Computed values

hafnia (HfO2) in P42/nmc by PBE0@PBE => computed energy band gap 7.23 eV; vs observed: HfO2 (monoclinic, P21/c): band gap = 5.7 eV
Hf3 O8 Ti1 in I-42m by r2SCAN => lattice parameter a 4.996 Å, c-axis lattice parameter 10.36 Å, ρ_calc 9.137 g cm⁻³, mean nearest-neighbor separation 1.970 Å, d_min(O–first shell) 1.856 Å, distance from O to its farthest first-shell neighbor 2.196 Å
AuZr2 in I4/mmm by PBE => volume 21.3 A^3/atom; vs observed: volume = 20.52 Å³/atom (diffraction)
titanium orthosilicate (TiSiO4) in Cmmm, +0.8% biaxial strain in the (001) plane by rigid-ion Morse (force field) => ΔE vs. the undeformed cell 1.606 meV atom⁻¹, average in-plane stress (tensile positive) 3.359 GPa
Ca3 Cd1 Cr1 O6 in R-3c by r2SCAN => net magnetization 0.00 μB per atom
Co1 Na2 O4 Sn1 in C2/m, +2% biaxial strain in the (001) plane by PBEsol+U => net magnetization 0.38 μB per atom
Nb1 S1 Se7 W3 in P3m1, -1% uniaxial strain along [1-100] by PBE+D3(BJ) => volume 19.7 A^3/atom
Al2 As1 P1 in P-4m2 by LDA => computed energy band gap 1.10 eV